Simulation summary

LiIO3 [P63], -1% uniaxial strain along [0001]
functional: PBEsol
lowest optical phonon frequency at Γ (imaginary shown as negative): 114.7 1/cm
average ε$_∞$: 4.121
mean long-wavelength refractive index: 2.030
extraordinary minus ordinary refractive index: -0.135
experiment: unstrained LiIO3 (P63): electronic permittivity = 3.06 (along c, measured optical dielectric tensor), refractive index = 1.86 (single crystal); unstrained LiIO3 (α, P63): size of the birefringence = 0.15 (single crystal, approximate, no - ne)

hexagonal YScCSe [P6$_3$mc, hexagonal]
functional: PBEsol
lowest optical phonon frequency at Γ (imaginary shown as negative): 83.42 1/cm

orthorhombic MnFe$_4$Pt$_3$Ni$_4$ [Pmmm, orthorhombic]
functional: PBEsol
lowest optical phonon frequency at Γ (imaginary shown as negative): 81.20 1/cm

tetragonal Ba$_2$GaNbO$_6$ [P4/mmm, tetragonal], uniaxial [100] strain of -2.4%, laterally clamped
functional: r²SCAN
lowest optical phonon frequency at Γ (imaginary shown as negative): -131.1 1/cm

Zn4Sn2SeTe5 [P3m1]
functional: MACE-MPA-0 (machine-learned potential)
lowest optical phonon frequency at Γ (imaginary shown as negative): -35.54 1/cm

monoclinic ordered Mo$_{0.5}$W$_{0.5}$Al$_3$ [C2/m, monoclinic]
functional: MACE-MPA-0 (machine-learned potential)
remark: doubtful: it relaxed to a cell whose proportions differ from the given one's by over 8%
lowest optical phonon frequency at Γ (imaginary shown as negative): 101.9 1/cm

UNi4Al [F-43m]
functional: r²SCAN
lowest optical phonon frequency at Γ (imaginary shown as negative): -51.89 1/cm

IrNTe [P21/c]
functional: PBEsol
lowest optical phonon frequency at Γ (imaginary shown as negative): 110.6 1/cm